Simulation summary

We ran PBEsol on AlB2-type scandium diboride (space group P6/mmm) (ε_biax = +1.6% in the (10-10) plane) and found that its cell length c is 3.539 Å, its crystal density is 3.646 g/cc, its mean nearest-neighbour (NN) spacing is 2.040 Å, its shortest B–X distance (X in the first shell) is 1.798 Å, its longest B–neighbour distance in the first coordination sphere is 1.826 Å and its strain along the (10-10) plane normal is -0.367 %. Experimentally, unstrained ScB2 (AlB2 type, P6/mmm) has a density of 3.67 g/cm³ (298 K). Experimentally, unstrained ScB2 (hexagonal, P6/mmm) has a = 3.146, c = 3.518 Å. When Ca1 Ga1 (space group Cmcm) is calculated with PBEsol (remark: doubtful), the cell length c is 4.379 Å and the mean Ga-site bond distance (CN = 2) is 2.681 Å. In the lab, Ca1 Ga1 (Cmcm) shows a = 4.193, b = 11.447, c = 4.385 Å (diffraction, on the paper's own axes). When rhombohedral antimony (space group R-3m) (ε_biax = -0.75% in the (10-10) plane) is calculated with PBEsol, the cell length c is 10.98 Å, the crystal density is 6.841 g/cc, the mean nearest-neighbour (NN) spacing is 2.919 Å, the shortest Sb–X distance (X in the first shell) is 2.919 Å, the longest Sb–neighbour distance in the first coordination sphere is 3.284 Å and the strain along the (10-10) plane normal is 0.638 %. Measurements on unstrained Sb (R-3m) find a density of 6.62 g/cm³ (as-cast). Measurements on unstrained Sb (rhombohedral, R-3m) find a = 4.31, c = 11.25 Å. When hexagonal potassium antimonide is calculated with PBEsol (remark: doubtful), the cell length c is 10.68 Å. Experimentally, it has a = 6.025, c = 10.693 Å (Na3As type). When ordered CdSe0.25Te0.75 (space group P-4m2) is calculated with PBEsol (remark: doubtful), the cell length c is 12.73 Å. We ran PBEsol on tetragonal barium peroxide (space group I4/mmm) (ε_biax = +2.4% in the (001) plane) (remark: doubtful) and found that its cell length c is 6.674 Å and its shortest Ba–X distance (X in the first shell) is 2.599 Å. When unstrained BaO2 (C11, tetragonal, I4/mmm) is measured, a = 3.816, c = 6.851 Å. When RbN3 (space group P4/mmm) (+3% biaxial strain in the (100) plane) is calculated with r²SCAN, the cell length c is 5.740 Å, the crystal density is 2.601 g/cc, the mean nearest-neighbour (NN) spacing is 1.676 Å, the shortest N–X distance (X in the first shell) is 1.183 Å and the longest N–neighbour distance in the first coordination sphere is 1.183 Å. When unstrained RbN3 (tetragonal, I4/mcm) is measured, the density is 2.79 g/cm³ (298 K). When tetragonal lead titanate (ε_biax = -2% in the (001) plane) is calculated with PBEsol (remark: doubtful), the cell length c is 4.553 Å and the shortest Pb–X distance (X in the first shell) is 2.469 Å. In the lab, unstrained PbTiO3 (tetragonal perovskite type, P4mm) shows a = 3.896, c = 4.136 Å. When aluminum nitride (ε_biax = +0.5% in the (10-10) plane) is calculated with PBEsol, the cell length c is 5.014 Å, the crystal density is 3.226 g/cc, the mean nearest-neighbour (NN) spacing is 1.895 Å, the shortest N–X distance (X in the first shell) is 1.895 Å, the longest N–neighbour distance in the first coordination sphere is 1.910 Å and the strain along the (10-10) plane normal is -0.319 %. In the lab, unstrained AlN (2H, P63mc) shows a = 3.114, c = 4.986 Å. In the lab, unstrained AlN (wurtzite, P63mc) shows a density of 3.3 g/cm³ (298 K). We ran PBEsol on Al1 As2 B1 (space group P-4m2) (uniaxial strain ε = -0.5% along [100]) and found that its cell length c is 5.431 Å, its crystal density is 4.333 g/cc, its mean nearest-neighbour (NN) spacing is 2.212 Å, its shortest Al–X distance (X in the first shell) is 2.402 Å, its longest Al–neighbour distance in the first coordination sphere is 2.404 Å and its mean ε_trans is 0.091 %. We ran PBEsol on layered LiRhO2 (uniaxial strain ε = +0.8% along [11-20]) and found that its cell length c is 13.88 Å, its crystal density is 6.287 g/cc, its mean nearest-neighbour (NN) spacing is 2.077 Å, its shortest Rh–X distance (X in the first shell) is 2.053 Å, its longest Rh–neighbour distance in the first coordination sphere is 2.056 Å and its mean ε_trans is -0.267 %. When unstrained LiRhO2 (R-3m) is measured, a = 3.018, c = 14.2 Å (powder). We ran r²SCAN on ordered Si0.5Ge0.5 (space group P-6m2) (ε_biax = -1.2% in the (10-10) plane) and found that its cell length c is 6.373 Å, its crystal density is 4.000 g/cc, its mean nearest-neighbour (NN) spacing is 2.362 Å, its shortest Si–X distance (X in the first shell) is 2.344 Å, its longest Si–neighbour distance in the first coordination sphere is 2.391 Å and its strain along the (10-10) plane normal is 0.506 %. We ran PBEsol on ZnSiN2 (space group R-3m) (+1% biaxial strain in the (11-20) plane) and found that its cell length c is 15.03 Å, its crystal density is 5.820 g/cc, its mean nearest-neighbour (NN) spacing is 1.988 Å, its shortest N–X distance (X in the first shell) is 1.914 Å, its longest N–neighbour distance in the first coordination sphere is 1.936 Å and its strain along the (11-20) plane normal is -0.421 %. We ran r²SCAN on Na3As-type lithium phosphide and found that its cell length c is 7.547 Å and its crystal density is 1.481 g/cc. When it is measured, a = 4.26, c = 7.58 Å (Na3As type) and the density is 1.44 g/cm³ (hexagonal, calculated from X-ray cell). When Mg1 O3 Zn2 (space group I-4m2) (ε_biax = -1% in the (100) plane) is calculated with PBEsol, the cell length c is 13.39 Å, the crystal density is 4.795 g/cc, the mean nearest-neighbour (NN) spacing is 1.965 Å, the shortest Zn–X distance (X in the first shell) is 1.970 Å, the longest Zn–neighbour distance in the first coordination sphere is 1.974 Å and the strain along the (100) plane normal is 0.955 %. We ran PBEsol on hcp cadmium (space group P63/mmc) (ε_biax = -1.5% in the (10-10) plane) and found that its cell length c is 5.402 Å, its crystal density is 9.142 g/cc, its mean nearest-neighbour (NN) spacing is 2.921 Å, its shortest Cd–X distance (X in the first shell) is 2.921 Å and its strain along the (10-10) plane normal is 0.778 %. In experiments on unstrained Cd (hexagonal, P63/mmc), a = 2.98, c = 5.62 Å and the density is 8.642 g/cm³ (293 K).